Simulation summary

GaAl2PAs2 [Imm2] by DFT-LDA => orientationally averaged effective hole mass (harmonic average) 0.204 m₀
Co3Si2 [P-6m2, no. 187] by GGA-PBEsol => enthalpy of formation -0.4 eV atom⁻¹
BiSbSeTe2, two-dimensional structure, double layer, interlayer rotation 180°, Te at the Se top site by PBE+D3(BJ) (remark: doubtful) => conduction band minimum below the vacuum level 4.3 eV
NaLiZn3Te4 [P-43m, no. 215], (1,1) superlattice by DFT-LDA => orientationally averaged effective hole mass (harmonic average) 0.239 m₀
Si3H, two-dimensional structure by rev-vdW-DF2 => computed band-gap energy 0.9 eV
BiSbTe3, sheet, two layers, parallel, Te over Te by HSE06@PBE (remark: doubtful) => valence band maximum below the vacuum level 5.1 eV
Mn2FePdNi4 [P-4m2, no. 115], (1,1) superlattice by GGA-PBEsol => enthalpy of formation 0.0 eV atom⁻¹
InGaS2, two-dimensional structure by PBE+D3(BJ) (remark: doubtful) => valence band maximum below the vacuum level 6.5 eV
Pt2STe, two-dimensional structure by PBE+D3(BJ) => enthalpy of formation -0.1 eV atom⁻¹
InAlSbAs [Pm, no. 6], (2,2) superlattice by PET-OMAD-S+D3(BJ) (machine-learned potential) => V/N 27 Å³ per atom
Pt2GeSi [Pmn21] by GGA-PBEsol (remark: doubtful: it includes the strain energy of another functional's geometry) => enthalpy of formation -0.6 eV atom⁻¹
PbFCl-type BaFBr by HSE06@PBE => computed band-gap energy 6.0 eV [experimental value: band gap = 8.3 eV (excitation spectrum threshold)]